{"formula": "CaH2", "sg": "Fm-3m", "case": "-1% biaxial strain in the (001) plane", "xc": "LAK", "volume [Å³ per atom]": 13.1, "measured": "unstrained CaH2 (Pnma): volume = 11.98 Å³/atom (diffraction)"}
{"formula": "HRhS2", "sg": "Pmn21, #31", "case": "-1.6% biaxial strain in the (010) plane", "xc": "r²SCAN+rVV10", "volume [Å³ per atom]": 15.5}
{"formula": "AgHg2InSe4", "sg": "P1, #1", "xc": "r2SCAN", "volume [Å³ per atom]": 28.9}
{"formula": "TiNb11", "sg": "Cmmm, #65", "xc": "PET-OMat-S (machine-learned potential)", "volume [Å³ per atom]": 18.2}
{"formula": "Co2NiCu3", "sg": "P3m1, #156", "xc": "EAM (force field)", "volume [Å³ per atom]": 11.5}
{"formula": "MgV2O6", "sg": "P-31m, #162", "xc": "r2SCAN", "volume [Å³ per atom]": 10.1, "measured": "MgV2O6 (C2/m): volume = 11.28 Å³/atom (diffraction)"}
{"formula": "zinc-blende GaN", "sg": "F-43m", "case": "-1.6% uniaxial strain along [110]", "xc": "HSE06", "volume [Å³ per atom]": 11.3, "measured": "unstrained GaN (P63mc): volume = 11.52 Å³/atom (diffraction)"}
{"formula": "Ga2SiSe", "sg": "Fdd2, #43", "xc": "vdW-DF-cx", "volume [Å³ per atom]": 23.8}
{"formula": "orthorhombic Ag3Sn", "xc": "HSE06", "volume [Å³ per atom]": 19.1, "measured": "volume = 18.49 Å³/atom (diffraction)"}
{"formula": "CClN", "sg": "Pmmn, #59", "case": "at 4.5 GPa", "xc": "r²SCAN+D3(BJ)", "volume [Å³ per atom]": 15.4, "measured": "CClN (Pmmn) at ambient pressure: volume = 21.63 Å³/atom (diffraction)"}
{"formula": "ZnO2", "sg": "Pa-3, #205", "xc": "PET-OMAD-S (machine-learned potential)", "volume [Å³ per atom]": 9.6}
{"formula": "Li2PbSnS2Se2", "sg": "P2, #3", "case": "-1.5% biaxial strain in the (001) plane", "xc": "PET-OMat-S (machine-learned potential)", "remark": "doubtful: it relaxed to a cell whose proportions differ from the given one's by over 8%", "volume [Å³ per atom]": 25.0}
{"formula": "B2 CoFe", "case": "+0.8% uniaxial strain along [001]", "xc": "EAM (force field)", "volume [Å³ per atom]": 11.4, "measured": "unstrained CoFe (Pm-3m): volume = 11.66 Å³/atom (diffraction)"}
{"formula": "Ge2N2O", "sg": "Cmc21", "case": "-1.5% uniaxial strain along [100]", "xc": "PBEsol", "volume [Å³ per atom]": 13.8, "measured": "unstrained Ge2N2O (Cmc21): volume = 13.68 Å³/atom (diffraction)"}
{"formula": "Li2YbGdF8", "sg": "I-4, #82", "xc": "SevenNet-0 (machine-learned potential)", "volume [Å³ per atom]": 12.4}
{"formula": "ordered GaSb0.5PAs0.5", "sg": "Pmm2, #25", "xc": "PET-MAD-S 1.6 (machine-learned potential)", "volume [Å³ per atom]": 24.3}
{"formula": "La4PdO7", "sg": "C2/m, #12", "xc": "MACE-MPA-0+D3(BJ) (machine-learned potential)", "volume [Å³ per atom]": 15.5, "measured": "volume = 15.51 Å³/atom (diffraction)"}
{"formula": "Ti3Pd4", "sg": "I4/mmm, #139", "xc": "r2SCAN", "volume [Å³ per atom]": 15.5}
{"formula": "MnNi3S4", "sg": "P-43m, #215", "xc": "PBEsol", "volume [Å³ per atom]": 16.3}
{"formula": "CoNiAl2", "sg": "Fm-3m, #225", "xc": "HSE06", "volume [Å³ per atom]": 11.9}
{"formula": "TiCu5", "sg": "F-43m", "case": "+1% uniaxial strain along [110]", "xc": "r²SCAN+D3(BJ)", "volume [Å³ per atom]": 12.3}
{"formula": "NaFeO6I", "sg": "P312, #149", "case": "at 5 GPa", "xc": "PBEsol+U", "remark": "doubtful", "volume [Å³ per atom]": 11.9}
{"formula": "CdZn5S4Te2", "sg": "R3", "xc": "PET-OMat-S (machine-learned potential)", "volume [Å³ per atom]": 24.1}
{"formula": "RbReO4", "sg": "I41/a", "xc": "r2SCAN", "volume [Å³ per atom]": 18.8}